When Mg5ZnS2Te4 (P3m1) (+2.4% biaxial strain in the (0001) plane, other dimensions held) is calculated with GLLB-SC, the calculated bandgap is 3.0 eV.
We ran GGA-PBEsol on PtSr$_{2}$Se (R-3m) and found that its harmonic average of the effective mass of holes over crystal directions is 0.261 mₑ, its Hill-averaged shear modulus G$_{H}$ is 24.64 GPa, its E$_{Hill}$ is 62.93 GPa, its stiffness matrix element C11 is 77.26 GPa and its stiffness matrix element C12 is 26.16 GPa.
We ran GGA-PBEsol on Zr$_{2}$Se (P6$_{3}$/mmc) (+1% (11-20) biaxial strain) and found that its minimum optical phonon frequency ω$_{min}$ at the Γ point (imaginary modes negative) is 77.24 cm⁻¹.
When CdTe (F-43m) is measured, the volume is 34.01 Å³/atom (diffraction). When hexagonal CdTe is calculated with HSE, the cell volume per atom is 35 Å³ per atom.
We ran r²SCAN on α-BeO (ε_[1-100] = +1%, uniaxial) and found that its ΔE vs. the undeformed cell is 0.888 meV per atom and its uniaxial tensile stress (negative in compression) is 4.147 GPa.
Experimentally, LiO2Cl (P42/ncm) at ambient pressure has a volume of 14.35 Å³/atom (293 K, diffraction). We ran LDA on LiO$_{2}$Cl (Cmcm) (at 2 gigapascals) and found that its cell volume per atom is 12 Å³ per atom.
We ran N12 on InMnAg$_{2}$O$_{4}$ (C2/m) and found that its density of states N(E) averaged over approximately E$_{F}$ ± 0.4 eV is 0.157 states/eV per atom and its maximum local spin moment is 3.371 Bohr magnetons.
We ran HISS on CuAuAgSbTe$_{4}$ (P222) and found that its cell volume per atom is 28 Å³ per atom.